Calculated properties

We ran optB88-vdW on InAl2N3 in I-4m2, No. 119 and found that its calculated minimum direct energy gap is 1.711 eV. When beta-cristobalite silica in I-42d, No. 122 is calculated with HSE06@PBE, the calculated minimum direct energy gap is 7.724 eV. Experiment gives SiO2 (P42/mnm) an optical gap of 8.75 eV (single crystal, 290 K, optical absorption threshold). When zincblende gallium phosphide (-2.4% biaxial strain in the (001) plane) is calculated with GW (G0W0 from PBE), the calculated minimum direct energy gap is 2.916 eV. As measured, unstrained GaP (F-43m) has a smallest direct gap of 2.78 eV (298 K, at zone centre). We ran PBE+D3(BJ) on AlBN2 in P-4m2, No. 115 and found that its calculated minimum direct energy gap is 3.058 eV. When delafossite silver indium oxide is calculated with GGA-PBEsol, the calculated minimum direct energy gap is 1.026 eV. Experimentally, it has a smallest direct gap of 3.0 eV (3-layer polytype, powder, diffuse reflectance). When rocksalt barium sulfide (+2% biaxial strain in the (001) plane, other dimensions held) is calculated with GGA-PBE, the calculated minimum direct energy gap is 2.304 eV. In experiments on unstrained BaS (NaCl structure, Fm-3m), the smallest direct gap is 3.94 eV (2 K, at X). We ran HSE on cubic calcium fluoride (-2% biaxial strain in the (001) plane) and found that its calculated minimum direct energy gap is 9.846 eV. Experiment gives unstrained CaF2 (Fm-3m) a smallest direct gap of 12.1 eV (far-UV reflectance). When antifluorite sodium selenide is calculated with HSE06@PBE, the calculated minimum direct energy gap is 2.959 eV. We ran SCAN on BaMg2Sb2 in P-3m1, No. 164 and found that its calculated minimum direct energy gap is 1.932 eV. When SnSi7 in I-42m, No. 121 (on the lattice of GeSi7) is calculated with PBE0@PBE, the calculated minimum direct energy gap is 1.664 eV. We ran WC on rocksalt sodium fluoride (-0.5% biaxial strain in the (001) plane) and found that its calculated minimum direct energy gap is 6.276 eV. In the lab, unstrained NaF (Fm-3m) shows a band gap of 11.5 eV (approximate value). We ran B3LYP on galena (lead(II) sulfide) in Fm-3m, No. 225 (+1.2% biaxial strain in the (001) plane) and found that its calculated minimum direct energy gap is 1.535 eV. Experimentally, unstrained PbS (rocksalt, Fm-3m) has a smallest direct gap of 0.41 eV (300 K). We ran r2SCANh on ZB gallium arsenide (-1.5% biaxial strain in the (111) plane) and found that its calculated minimum direct energy gap is 1.592 eV. As measured, unstrained GaAs (F-43m) has a band gap of 1.4 eV (300 K). When ScInN2 in R-3m, No. 166 is calculated with optB86b-vdW, the calculated minimum direct energy gap is 2.437 eV. We ran WC on Cd2SSe in P-4m2, No. 115 (+1% uniaxial strain along [001]) and found that its calculated minimum direct energy gap is 0.632 eV. We ran HSEsol on orthorhombic SiS2 in Ibam (+3.6% uniaxial strain along [100]) and found that its calculated minimum direct energy gap is 4.040 eV. When In3As2Sb in I-4m2, No. 119 is calculated with PBE0 (remark: doubtful: the run may have ended in a false, metastable or unconverged electronic or spin state), the calculated minimum direct energy gap is 0.261 eV. We ran HSE06@PBE on zincblende cadmium telluride in F-43m, No. 216 (-1% biaxial strain in the (001) plane) and found that its calculated minimum direct energy gap is 1.454 eV. Experiment gives unstrained CdTe (zinc blende, F-43m) a band gap of 1.5 eV. We ran HSEsol on rocksalt lead selenide in Fm-3m, No. 225 (-0.8% biaxial strain in the (001) plane) and found that its calculated minimum direct energy gap is 0.567 eV. As measured, unstrained PbSe (rocksalt, Fm-3m) has a smallest direct gap of 0.29 eV (300 K, direct). When potassium tetrabromoplatinate(II) in P4/mmm, No. 123 (+1% biaxial strain in the (001) plane) is calculated with r²SCAN, the calculated minimum direct energy gap is 1.719 eV. When calcite calcium carbonate in R-3c, No. 167 is calculated with HSE06@PBE, the calculated minimum direct energy gap is 7.381 eV. We ran GW (G0W0 from PBE) on NaCl-type sodium bromide (-1.5% biaxial strain in the (110) plane) and found that its calculated minimum direct energy gap is 6.627 eV. As measured, unstrained NaBr (Fm-3m) has an optical gap of 6.7 eV (lowest absorption peak). When lead(II) fluoride in Fm-3m, No. 225 is calculated with GGA-PBE, the calculated minimum direct energy gap is 4.492 eV. Measurements on it find a band gap of 5.0 eV (CaF2 type, approximate). We ran r²SCAN on NaSbF6 in Fm-3m and found that its calculated minimum direct energy gap is 6.107 eV.